As measured, unstrained SnGeSb2Te5 (trigonal, P-3m1) has a density of 6.46 g/cm³ (X-ray density).
Q: What does r2SCAN+rVV10 give for rhombohedral SnGeSb₂Te₅ [R3m, #160] (-3.6% (0001) biaxial strain)?
A: The lattice constant a is 4.121 Å, the lattice constant c is 56.42 Å, the density is 6.442 g/cm³, the mean distance to the nearest neighbour is 2.937 Å, the shortest distance from Sn to its first shell of neighbours is 2.914 Å and the longest distance from Sn to its first shell of neighbours is 2.914 Å.

Q: What does DFT-PBE give for Nb2AsP [Cm] (-1.6% uniaxial strain along [100])?
A: The lattice constant a is 11.88 Å, the lattice constant b is 3.429 Å, the lattice constant c is 10.24 Å, the density is 7.253 g/cm³, the mean distance to the nearest neighbour is 2.554 Å and the shortest distance from Nb to its first shell of neighbours is 2.514 Å.

Task: estimate the DFT-PBEsol result for MnCo3 [P4/mmm] (-1% biaxial strain in the (001) plane).
Answer: lattice constant a 2.753 Å, lattice constant c 5.790 Å, density 8.769 g/cm³, mean distance to the nearest neighbour 2.417 Å, shortest distance from Co to its first shell of neighbours 2.409 Å and longest distance from Co to its first shell of neighbours 2.443 Å

Task: estimate the DFT-PBEsol result for cubic NiSiAs [F-43m, #216].
Answer: lattice constant a 5.631 Å, density 6.015 g/cm³ and mean distance to the nearest neighbour 2.438 Å

As measured, unstrained ZnSe (wurtzite, P63mc) has a = 4, c = 6.54 Å (300 K) and a density of 5.26 g/cm³ (300 K).
Q: What does DFT-PBEsol give for wurtzite ZnSe [P63mc] (+2% biaxial strain in the (0001) plane)?
A: The lattice constant a is 4.059 Å, the lattice constant c is 6.461 Å, the density is 5.199 g/cm³, the mean distance to the nearest neighbour is 2.452 Å, the shortest distance from Zn to its first shell of neighbours is 2.452 Å and the longest distance from Zn to its first shell of neighbours is 2.470 Å.

Task: estimate the DFT-PBEsol result for tetragonal RuFe₂Pt [P4/mmm, #123] (+0.5% (001) biaxial strain).
Answer: lattice constant a 3.848 Å, lattice constant c 3.484 Å, density 13.13 g/cm³, mean distance to the nearest neighbour 2.595 Å, shortest distance from Fe to its first shell of neighbours 2.595 Å and longest distance from Fe to its first shell of neighbours 2.721 Å

Task: estimate the DFT-r2SCAN result for monoclinic Ni₃In₂Bi₂ [C2/m, #12] (+1.5% (100) biaxial strain).
Answer: lattice constant a 12.66 Å, lattice constant b 4.195 Å, lattice constant c 5.552 Å, density 9.851 g/cm³, mean distance to the nearest neighbour 2.622 Å and shortest distance from Bi to its first shell of neighbours 2.630 Å

Experimentally, SiS2 (I-42d) has a = 5.42, c = 8.718 Å (diffraction). Experimentally, SiS2 (Ibam) has a density of 2020 kg/m³ (298 K).
Q: What does DFT-PBEsol give for tetragonal SiS2 [I-42d]?
A: The lattice constant a is 5.502 Å, the lattice constant c is 8.605 Å, the density is 2.351 g/cm³, the mean distance to the nearest neighbour is 2.141 Å, the shortest distance from Si to its first shell of neighbours is 2.141 Å and the longest distance from Si to its first shell of neighbours is 2.141 Å.

Q: What does DFT-PBE give for tetragonal Sc₂MnAlO₆ [P4/mmm, #123] (pressure: 8 GPa)?
A: The lattice constant a is 3.632 Å, the lattice constant c is 7.285 Å, the density is 4.629 g/cm³, the mean distance to the nearest neighbour is 1.957 Å and the mean distance from the Sc site to its 12 nearest neighbours is 2.571 Å.

When LiTiO2 (Fm-3m) is measured, the density is 3.8 g/cm³ (powder, cubic, disordered Li and Ti).
Task: estimate the DFT-PBEsol result for tetragonal LiTiO₂ [P4/mmm, #123].
Answer: lattice constant a 2.930 Å, lattice constant c 3.946 Å, density 4.254 g/cm³ and mean distance to the nearest neighbour 1.973 Å

Q: What does DFT-PBEsol give for tetragonal YSc₂InN₄ [P4/mmm, #123]?
A: The lattice constant a is 4.628 Å, the lattice constant c is 4.637 Å, the density is 5.846 g/cm³ and the mean distance to the nearest neighbour is 2.314 Å.

Q: What does DFT-PBEsol give for Sn2GeSiO8 [P2/m] (+3% biaxial strain in the (001) plane)?
A: The lattice constant a is 4.681 Å, the lattice constant b is 3.099 Å, the lattice constant c is 8.800 Å, the density is 6.065 g/cm³, the mean distance to the nearest neighbour is 1.898 Å and the shortest distance from O to its first shell of neighbours is 1.752 Å.

Task: estimate the DFT-PBEsol result for SnGe4Si [Imm2].
Answer: lattice constant a 4.088 Å, lattice constant b 4.104 Å, lattice constant c 17.33 Å, density 4.994 g/cm³, mean distance to the nearest neighbour 2.480 Å and shortest distance from Si to its first shell of neighbours 2.443 Å

Task: estimate the PBE+U result for cubic Gd₁₂Co₆Pb [Im-3, #204].
Answer: lattice constant a 9.837 Å

Q: What does DFT-PBEsol give for rhombohedral Cd₄SeTe₃ [R3m, #160]?
A: The lattice constant a is 4.524 Å, the lattice constant c is 44.25 Å, the density is 5.790 g/cm³, the mean distance to the nearest neighbour is 2.744 Å, the shortest distance from Cd to its first shell of neighbours is 2.639 Å and the longest distance from Cd to its first shell of neighbours is 2.816 Å.

Q: What does DFT-PBEsol give for rhombohedral Nb₅C₂N₃ [R-3m, #166] (pressure: 8 GPa)?
A: The lattice constant a is 3.089 Å, the lattice constant c is 38.03 Å, the density is 8.411 g/cm³ and the mean distance to the nearest neighbour is 2.172 Å.

Task: estimate the DFT (LDA) result for rhombohedral Zn₂SnGeO₆ [R3, #146].
Answer: lattice constant a 5.101 Å, lattice constant c 13.63 Å, density 6.778 g/cm³, mean distance to the nearest neighbour 1.932 Å, shortest distance from Ge to its first shell of neighbours 1.876 Å and longest distance from Ge to its first shell of neighbours 1.950 Å

Q: What does DFT-r2SCAN give for rhombohedral W₃Mo [R-3m, #166]?
A: The lattice constant a is 8.961 Å, the lattice constant c is 2.745 Å, the density is 16.90 g/cm³, the mean distance to the nearest neighbour is 2.744 Å, the shortest distance from W to its first shell of neighbours is 2.744 Å and the longest distance from W to its first shell of neighbours is 2.745 Å.

Q: What does DFT-PBE give for Ta7W [Im-3m]?
A: The lattice constant a is 6.592 Å, the density is 16.82 g/cm³, the mean distance to the nearest neighbour is 2.854 Å, the shortest distance from Ta to its first shell of neighbours is 2.854 Å and the longest distance from Ta to its first shell of neighbours is 2.854 Å.

Q: What does DFT-PBEsol give for Rb3Ca2Cl7 [I4/mmm]?
A: The lattice constant a is 5.311 Å, the lattice constant c is 26.79 Å, the density is 2.570 g/cm³, the mean distance to the nearest neighbour is 2.832 Å, the shortest distance from Rb to its first shell of neighbours is 3.177 Å and the longest distance from Rb to its first shell of neighbours is 3.784 Å.

Task: estimate the PBE+D3(BJ) result for monoclinic W₃MoSe₄Te₃S [Pm, #6].
Answer: lattice constant a 5.758 Å, lattice constant b 3.340 Å, lattice constant c 13.15 Å, density 9.052 g/cm³, mean distance to the nearest neighbour 2.548 Å and β of the conventional cell 90.32 °

When unstrained PdSe2 (distorted pyrite-type orthorhombic, Pbca) is measured, the density is 6.77 g/cm³.
Task: estimate the DFT-PBE result for PdSe2 [Pa-3] (-0.5% biaxial strain in the (111) plane).
Answer: lattice constant a 6.262 Å, density 7.153 g/cm³, mean distance to the nearest neighbour 2.495 Å, shortest distance from Se to its first shell of neighbours 2.431 Å, longest distance from Se to its first shell of neighbours 2.631 Å and strain normal to the (111) plane 0.572 %

Q: What does DFT-PBE give for monoclinic Si₄GeC₃ [Cm, #8]?
A: The lattice constant a is 12.39 Å, the lattice constant b is 3.218 Å, the lattice constant c is 5.806 Å, the density is 3.574 g/cm³, the mean distance to the nearest neighbour is 1.968 Å and the β of the conventional cell is 117.5 °.

Q: What does PBE+U give for monoclinic AgAu₂VO₄ [C2/c, #15]?
A: The lattice constant a is 11.30 Å, the lattice constant b is 5.392 Å, the lattice constant c is 10.58 Å and the β of the conventional cell is 122.0 °.

Task: estimate the DFT-PBE result for rhombohedral Hg₂SeTe [R3m, #160] (uniaxially strained by +2% along [0001]).
Answer: lattice constant a 4.545 Å, lattice constant c 22.80 Å, density 7.423 g/cm³, mean distance to the nearest neighbour 2.764 Å, shortest distance from Se to its first shell of neighbours 2.720 Å and longest distance from Se to its first shell of neighbours 2.770 Å

Q: What does DFT-PBEsol give for In3PAs2 [P3m1]?
A: The lattice constant a is 4.255 Å, the lattice constant c is 10.43 Å, the density is 5.333 g/cm³ and the mean distance to the nearest neighbour is 2.590 Å.

Q: What does DFT-r2SCAN give for rhombohedral Ti₇C₃N₄ [R3m, #160] (+1.5% (11-20) biaxial strain)?
A: The lattice constant a is 3.048 Å, the lattice constant c is 52.66 Å, the density is 5.079 g/cm³, the mean distance to the nearest neighbour is 2.133 Å, the shortest distance from Ti to its first shell of neighbours is 2.118 Å and the longest distance from Ti to its first shell of neighbours is 2.212 Å.

Task: estimate the DFT-PBEsol result for VNbO4 [Cmmm] (+1.2% biaxial strain in the (001) plane).
Answer: lattice constant a 6.647 Å, lattice constant b 6.740 Å, lattice constant c 2.923 Å, density 5.271 g/cm³, mean distance to the nearest neighbour 1.980 Å and shortest distance from Nb to its first shell of neighbours 2.008 Å

Q: What does rVV10 give for trigonal MoSn₄S₁₀ [P-3m1, #164]?
A: The lattice constant a is 3.662 Å, the lattice constant c is 29.14 Å, the density is 4.374 g/cm³, the mean distance to the nearest neighbour is 2.585 Å, the shortest distance from Sn to its first shell of neighbours is 2.601 Å and the longest distance from Sn to its first shell of neighbours is 2.602 Å.

Q: What does DFT-PBE give for ZnSiN2 [P3m1] (at 6 GPa)?
A: The lattice constant a is 3.041 Å, the lattice constant c is 5.214 Å, the density is 4.832 g/cm³, the mean distance to the nearest neighbour is 1.781 Å, the shortest distance from Zn to its first shell of neighbours is 1.940 Å and the longest distance from Zn to its first shell of neighbours is 2.075 Å.

Task: estimate the DFT-PBEsol result for hexagonal Sn₃Ge₃N₈ [P-6, #174].
Answer: lattice constant a 8.412 Å, lattice constant c 3.243 Å, density 5.733 g/cm³, mean distance to the nearest neighbour 1.897 Å, shortest distance from Ge to its first shell of neighbours 1.837 Å and longest distance from Ge to its first shell of neighbours 1.892 Å

Q: What does PBE+D3(BJ) give for monoclinic TiSnTe₄ [P2/m, #10] (pressure: 4 GPa)?
A: The lattice constant a is 5.961 Å, the lattice constant b is 3.718 Å, the lattice constant c is 7.152 Å, the density is 7.104 g/cm³, the mean distance to the nearest neighbour is 2.761 Å and the mean distance from the Te site to its 3 nearest neighbours is 2.831 Å.